Calculated properties

ordered In0.5Al0.5BN2 in P3m1, No. 156 by SevenNet-0 (machine-learned potential) => bulk modulus 178 GPa
MnFeNi6 in P4/mmm, -2.4% biaxial strain in the (001) plane by DFT-PBEsol => magnetic moment 1.18 μB per atom
SrCaZrFeO6 in F-43m by DFT-PBE => density of states within about 0.2 eV of the Fermi level 0.358 states/eV per atom, spin polarisation near the Fermi level -100 %, largest spin moment on one atom 1.679 μB
ordered W0.375Mo0.625 in C2, No. 5, biaxially strained by +1.2% in the (001) plane by DFT-PBEsol => density of states within about 0.2 eV of the Fermi level 0.573 states/eV per atom, mean in-plane stress, positive in tension 5.719 GPa
CSi5 in P-6m2, No. 187, biaxially strained by +0.5% in the (0001) plane by SevenNet-0 (machine-learned potential) => energy relative to the unstrained cell 0.358 meV/atom, mean in-plane stress, positive in tension 0.697 GPa
Sn5SiGe6 in P3m1, No. 156, biaxially strained by -1% in the (11-20) plane by MS2 (remark: doubtful) => energy relative to the unstrained cell 1.944 meV/atom
β-tridymite SiO2 in P63/mmc, No. 194, uniaxial strain ε = +2.4% along [11-20] by DFT-PBEsol => energy relative to the unstrained cell 4.371 meV/atom, uniaxial stress, positive in tension 3.440 GPa
AuMn2FeO4 in Pmmm, No. 47 by MACE-MPA-0 (machine-learned potential) (remark: without LO-TO splitting) => highest zone-center phonon 532 cm⁻¹
LiYTe2 in R3m, No. 160 by DFT-PBE => elastic Debye temperature 100.4 K
ZrTi2Si2Ge in Cmmm, at 15 GPa by DFT (LDA) => density of states within about 0.2 eV of the Fermi level 0.499 states/eV per atom
Al2CS in P3m1, No. 156 by PET-OMAD-S (machine-learned potential) => volume 15.4 Å³ per atom
3R graphite (C), initially C2/m by r2SCAN+rVV10 => volume 8.7 Å³ per atom; vs lab value: volume = 8.74 Å³/atom (diffraction)
BaZnAsF in P4/nmm, No. 129, with the lattice vectors of BaZnPF by DFT-PBE => mean distance to the nearest neighbour 2.596 Å, mean distance from the As site to its 4 nearest neighbours 2.578 Å
YLuSi2O7 in C2/m, -1.5% biaxial strain in the (100) plane by DFT-PBEsol => hole mass (harmonic mean over directions) 2.975 m_e, energy relative to the unstrained cell 4.075 meV/atom, mean in-plane stress, positive in tension -3.216 GPa
MgZnAl4O8 in F-43m, +1.2% biaxial strain in the (001) plane by rigid-ion Morse (force field) => volume 9.4 Å³ per atom
Sc3C2Cl in P-3m1, No. 164 by PET-OMAD-S (machine-learned potential) => formation energy -1.07 eV per atom